First-principles data

Formula, Space group, System, Functional, Remark, Result, experiment
In4Se3, #58, "(110) face, 9.3 Å film", HSE06 hybrid DFT, "doubtful: the step to a band edge, which was taken from another method's bands, may not hold here", electron affinity χ 4.24 eV, -
BN, #42, -, rev-vdW-DF2, -, computed Eg (direct) 4.497 eV, "BN (hexagonal (h-BN), P63/mmc): smallest direct gap 6.45 eV (film, doped, 300 K, photocurrent excitation spectroscopy)"
Ge5Si, #156, -, r²SCAN+rVV10, doubtful: it includes the strain energy of another functional's geometry, E_f 0.02 eV atom⁻¹, -
ordered GaSb0.25As0.75, #215, -, DFT (PBEsol), -, average volume per atom 24.1 Å^3/atom, -
CoNiGe2, #31, -, PET-OMat-S (machine-learned potential), -, E_f -0.26 eV atom⁻¹, -
PbSO3, #11, "(010) face, 10.6 Å film", DFT (PBEsol), -, computed band gap Eg 3.06 eV, -
MoGeSi, I4mm, "(110) surface, 9.3 Å film", DFT (PBEsol), -, work function 4.34 eV, -
ordered GaTe0.5Se0.5, -, nanosheet, DFT (PBE), -, average nearest-neighbour interatomic distance 2.536 Å; distance between the outermost atomic planes 5.163 Å; length of lattice vector a 6.876 Å; mean interatomic distance between selenium and its 3 nearest neighbouring atoms 2.512 Å; mean interatomic distance between tellurium and its 3 nearest neighbouring atoms 2.691 Å, -
beta-Si3N4, -, "(0001) face, 4.4 Å film", DFT (PBEsol), -, E_vac − E_VBM 5.91 eV, -
alpha-PbO2, Pbcn, "(100) surface, 7.6 Å film", DFT (PBEsol), -, electron affinity χ 7.28 eV, -
α-CsCl, Pm-3m, "I substituting for Cl, 1 in 16", revTPSS, -, computed maximum gap around the Fermi energy 5.083 eV; computed gap between the highest occupied and lowest unoccupied levels 5.083 eV, undoped CsCl (Pm-3m): band gap 8.3 eV
As2Te3, #12, "nanosheet, 3 layers", HSE06@PBE, -, computed Eg (direct) 0.868 eV, "bulk As2Te3 (monoclinic, C2/m): band gap 1.0 eV (0 K)"